First-principles data

* ZrCu2Cd (Fm-3m): DFT (PBEsol) cell parameter a 6.304 Å
* rutile TiO2 with 1 La for Ti and 1 P for Ti in 8 formula units, lowest arrangement found, stress-free, space group P1, the ideal rutile cell's axes a ≤ b: r2SCAN+rVV10 (remark: not checked against measurements; the rutile cell is partly reconstructed) a-axis lattice constant 4.671 Å, b-axis length 5.420 Å, lattice parameter c 2.890 Å, V per formula unit 35.90 Å^3, max. cell-angle deviation from 90° 10.6 degrees
* rutile TiO2, (101) film at -3% biaxial strain, space group P21/c, the ideal rutile cell's axes: r2SCAN+rVV10 (remark: not checked against measurements) a-axis lattice constant 4.523 Å, b-axis length 4.446 Å, lattice parameter c 2.971 Å, V per formula unit 29.84 Å^3, max. cell-angle deviation from 90° 2.8 degrees
* HfO2 (polar orthorhombic Pca2₁) doped with Cr on 18.8% of the cation sublattice and charge-balanced by vacancies on 4.69% of O sites, fully relaxed Hf26Cr6O61 supercell, one special quasi-random structure: DFT (LDA) (remark: not checked against measurements) a-axis lattice constant 5.112 Å, b-axis lattice constant 4.959 Å, lattice constant c 4.975 Å
* boron-doped AlN, rocksalt phase, doping level 16.7% of cation sites, fully relaxed Al40B8N48 supercell, one special quasi-random structure: DFT (PBEsol) (remark: not checked against measurements) a-axis lattice constant 4.050 Å
* wurtzite GaN co-doped with Zn (8.33% of cation sites) and Zr (8.33% of cation sites), fully relaxed Ga40Zn4Zr4N48 supercell, one special quasi-random structure: DFT (LDA) (remark: not checked against measurements) a-axis lattice constant 3.197 Å, lattice constant c 5.156 Å
* zinc blende Zn0.67Mg0.33O with Ge on 2.08% of the cation sites and compensating vacancies on 2.08% of the cation sites, stress-free, one quasi-random Zn30Mg16GeO48 cell: r2SCAN+rVV10 (remark: not checked against measurements) a-axis lattice constant 4.544 Å
* Ca+Zr co-substituted Al0.75Sc0.25N in the zinc blende structure (cation site fractions: Ca 4.17%, Zr 4.17%), fully relaxed Al32Sc12Zr2Ca2N48 supercell, one special quasi-random structure: DFT (r2SCAN) (remark: not checked against measurements) a-axis lattice constant 4.557 Å
* Al0.67Sc0.33N, layered hexagonal, buckling suppressed by constraint, cation-site dopants Mg (8.33%) and Ti (8.33%), fully relaxed Al24Sc16Ti4Mg4N48 supercell, one special quasi-random structure: DFT (LDA) (remark: not checked against measurements) a-axis lattice constant 3.441 Å, lattice constant c 4.256 Å
* Hf0.5Zr0.5O2 (polar orthorhombic Pca2₁) doped with Ca on 6.25% of the cation sublattice and charge-balanced by vacancies on 3.12% of O sites, (111) epitaxial film, +2% biaxial strain, alloy modeled by one Hf15Zr15Ca2O62 SQS: r2SCAN+rVV10 (remark: not checked against measurements) a-axis lattice constant 5.288 Å, b-axis lattice constant 5.089 Å, lattice constant c 5.134 Å
* Al2Pd (Fm-3m): DFT (r2SCAN) cell parameter a 5.9031 Å
* Cu2LiGe (Fm-3m): DFT (PBEsol) cell parameter a 5.8055 Å; vs measured: a = 5.892 Å (diffraction)
* Sn2Ir (Fm-3m): RPBE cell parameter a 6.478 Å; vs measured: a = 6.338 Å (fluorite type)
* polar orthorhombic ZrO2 (space group Pca2_1) with 12.5% of the cations replaced by Ga and 6.25% of the anions replaced by F, fully relaxed Zr28Ga4O60F4 supercell, one special quasi-random structure: DFT (LDA) (remark: not checked against measurements) a-axis lattice constant 5.229 Å, b-axis lattice constant 4.988 Å, lattice constant c 5.030 Å
* InCu2Y2 (P4/mbm): DFT (r2SCAN) cell parameter a 7.504 Å, lattice parameter c 3.747 Å
* polar orthorhombic ZrO2 (space group Pca2_1) with 12.5% of the cations replaced by Y and 12.5% by Nb, fully relaxed Zr24Y4Nb4O64 supercell, one special quasi-random structure: DFT (LDA) (remark: not checked against measurements) a-axis lattice constant 5.220 Å, b-axis lattice constant 5.029 Å, lattice constant c 5.048 Å